Simulation summary

TiAuZn2 (F-43m), in the TiPdZn2 lattice
functional: PBEsol
λ: 0.460
conduction-electron mean free path at 300 K: 4.061 nm

BaAl2SiSe6 (P1)
functional: evGW0@PBEsol
computed direct gap Eg,dir: 3.756 eV

ZnTe, pressurized to 2 GPa
functional: r2SCAN
remark: doubtful
Tr(κL)/3 at 300 K: 24.39 W/m·K
directionally averaged lattice thermal conductivity at 300 K without isotope scattering: 25.82 W/m·K
lab value: ZnTe (F-43m) at ambient pressure: thermal conductivity 18 W/(m K) (300 K)

KInC2O6 (R-3)
functional: TM
mean atomic volume: 13 Å^3/atom